Computed values

Within optB86b-vdW, Pb2SeTe (Pmm2) is found to have an atomic volume of 32.1 Å³/atom.

Within rVV10, SnSi7 (P-4m2) ((001)-plane biaxial strain: +1%) is found to have an atomic volume of 22.7 Å³/atom.

Within mBEEF, AlB2-type NbB2 (P6/mmm) is found to have an atomic volume of 9.1 Å³/atom.

Within HSE06 hybrid DFT, PtCs2I6 (Fm-3m) is found to have an atomic volume of 44.5 Å³/atom. In experiments on PtCs2I6 (Fm-3m), the volume is 38.59 Å³/atom (diffraction).

AlIrMnTa (F-43m) (uniaxial [111] strain of -0.75%) was studied in MACE-MPA-0 (machine-learned potential), where its atomic volume equals 14.2 Å³/atom.

NiAs-type VP (initialized in the NiAs-type phase) was studied in PET-MAD-S 1.6 (machine-learned potential), where its atomic volume equals 13.3 Å³/atom. As measured, it has a volume of 13.62 Å³/atom (diffraction).

AlLaSi2 (P-3m1) was studied in optPBE-vdW, where its atomic volume equals 22.0 Å³/atom. In experiments on it, the volume is 21.80 Å³/atom (diffraction).

NaYSeTe (I212121) (+0.8% biaxial strain in the (001) plane) was studied in PET-MAD-S 1.6 (machine-learned potential), where its atomic volume equals 33.4 Å³/atom.

Within DFT (PBEsol), Ge6SiO8 (F-43m) is found to have an atomic volume of 15.8 Å³/atom.

WBaF6 (P312) was studied in r²SCAN+SOC, where its atomic volume equals 19.3 Å³/atom.

Within r2SCAN meta-GGA, TlPF6 (R-3m) is found to have an atomic volume of 14.7 Å³/atom. In the lab, TlPF6 (Pa-3) shows a volume of 15.64 Å³/atom (diffraction).

Within optB86b-vdW, AlY2N3 (Immm) ((010)-plane biaxial strain: +1.6%) is found to have an atomic volume of 13.0 Å³/atom.

Mo4Ta (I4/mmm) was studied in HSE12s, where its atomic volume equals 15.8 Å³/atom.

Within HSE06 hybrid DFT, NiScC2 (P4/nmm) is found to have an atomic volume of 10.1 Å³/atom.

Within HISS+SOC, AlGa3BP5 (R3m) is found to have an atomic volume of 18.4 Å³/atom.

Al4Zn3Sr2Si (P-4m2) was studied in r2SCAN meta-GGA, where its atomic volume equals 20.4 Å³/atom.

Al3BN2P2 (P-4m2) was studied in LAK, where its atomic volume equals 13.0 Å³/atom.

PbTiAlSnO6 (Pm) was studied in DFT (PBEsol), where its atomic volume equals 12.2 Å³/atom.

MoCdN2 (P6_3mc) was studied in DFT (PBEsol), where its atomic volume equals 11.7 Å³/atom.

GaCd2AgTe4 (Pmn2_1) was studied in r2SCAN meta-GGA, where its atomic volume equals 33.0 Å³/atom.

Within BEEF-vdW, LuLaCdSiO6 (R3) is found to have an atomic volume of 12.5 Å³/atom.

Within r2SCAN meta-GGA, AlGa3Ca (I4mm) is found to have an atomic volume of 20.2 Å³/atom.

Within SevenNet-0 (machine-learned potential), AlTiPt6 (P4/mmm) is found to have an atomic volume of 15.3 Å³/atom.

Within DFT-LDA, ScNi5 (F-43m) is found to have an atomic volume of 11.5 Å³/atom. In experiments on ScNi5 (P6/mmm), the volume is 12.34 Å³/atom (diffraction).

HgRb2GeSe4 (I-42m) was studied in PET-OMat-S (machine-learned potential), where its atomic volume equals 31.7 Å³/atom.

Within DFT (PBEsol), Sc2InGaN4 (R-3m) is found to have an atomic volume of 11.0 Å³/atom.

Within PET-MAD-S 1.6 (machine-learned potential), Al3AuCu2Zr3 (P-62m) is found to have an atomic volume of 17.2 Å³/atom.

Hg2SiGeSe2 (Pc) was studied in r2SCAN meta-GGA (remark: doubtful: it relaxed to a cell whose proportions differ from the given one's by over 8%), where its atomic volume equals 26.7 Å³/atom.

Within r2SCAN meta-GGA, FeB2 (R-3m) is found to have an atomic volume of 7.5 Å³/atom. In the lab, FeB2 (P6/mmm) shows a volume of 8.12 Å³/atom (diffraction).

Within DFT (PBEsol), MoCu3Zn2 (P4/mmm) is found to have an atomic volume of 12.6 Å³/atom.

Pt2Hf (Cmcm) was studied in r²SCAN+SOC, where its atomic volume equals 17.0 Å³/atom.

GaNi2Y2 (Immm) was studied in SevenNet-l3i5 (machine-learned potential), where its atomic volume equals 18.8 Å³/atom.